First-principles data

UPt4B [No. 191], (11-20) in-plane biaxial strain of +1% by GGA-PBEsol => density of states within about 0.4 eV of the Fermi level 1.415 states/eV per atom, spin polarisation near the Fermi level 74.53 %, largest spin moment on one atom 2.062 μB, energy relative to the unstrained cell 3.122 meV/atom, mean in-plane stress, positive in tension 3.429 GPa
Sn2CdBr6 [P-31m] by DFT-LDA => elastic constant C33 33.73 GPa, elastic constant C44 11.45 GPa, Poisson's ratio (Hill average) 0.344
PbCd3Se2S2 [No. 1], ordered, space group P1, 68% unlike pairs by SevenNet-l3i5 (machine-learned potential) => shear modulus (Hill average) 8.09 GPa, Young's modulus (Hill average) 21.87 GPa, highest zone-centre vibration of the computed cell 249.3 cm⁻¹, energy relative to the Cm order with 64% unlike pairs 6.555 meV/atom, Poisson's ratio (Hill average) 0.351, longitudinal speed of sound in a polycrystal 2.545 km/s
CdTe [No. 136] by r2SCAN meta-GGA => mean electron effective mass 0.10 m_e; vs expt.: CdTe (zincblende, F-43m): electron mass = 0.1 m_e (300 K)
ScAgIn2 [No. 123], ordered, space group P4/mmm, 33% unlike pairs by r2SCAN meta-GGA => density of states within about 0.4 eV of the Fermi level 0.524 states/eV per atom
Ti3Mo2Ru5 [No. 123] by MACE-MPA-0 (machine-learned potential) => formation energy -0.4 eV/atom
Ge2H12B2N2 [No. 14] by HSE06 hybrid DFT => theoretical band gap 5.1 eV
Kr [No. 229], under 3 GPa pressure by HISS => theoretical band gap 9.5 eV; vs expt.: Kr (Fm-3m) at ambient pressure: band gap = 11.6 eV (exciton series limit in absorption and reflection)
CaTi2O5 [No. 2] by SevenNet-0 (machine-learned potential) (remark: without LO-TO splitting) => highest zone-center phonon frequency 813 cm-1
MoRhCoCu [No. 216] by SCAN (remark: not the ground state; doubtful: it includes the strain energy of another functional's geometry) => formation energy 0.0 eV/atom
AuBiO2 [No. 194] by HSE06 hybrid DFT (remark: doubtful: differences from other cells or methods may come from unequal k-meshes, smearings or other settings) => theoretical smallest direct gap 2.646 eV
Ag4Sn [No. 166] by AM05 (remark: doubtful: it includes the strain energy of another functional's geometry) => formation energy 0.1 eV/atom
Ba2ZnWO6 [No. 166] by HSE06 hybrid DFT => theoretical smallest direct gap 4.619 eV
Co2NiSn [P4/mmm], on the lattice of Pd2NiSn by WC => theoretical band gap 0.0 eV
CdHgGe2P3As [No. 1] by GGA-PBEsol => formation energy 0.0 eV/atom
MgZn3Te4 [No. 215] by HISS => theoretical smallest direct gap 2.689 eV, hole mass (harmonic mean over directions) 0.283 m_e, shear modulus (Hill average) 22.10 GPa, Young's modulus (Hill average) 57.46 GPa, elastic constant C11 67.36 GPa, elastic constant C12 38.24 GPa; vs expt.: MgZn3Te4 (alloy, F-43m): band gap = 2.4 eV (UV-vis-NIR transmittance)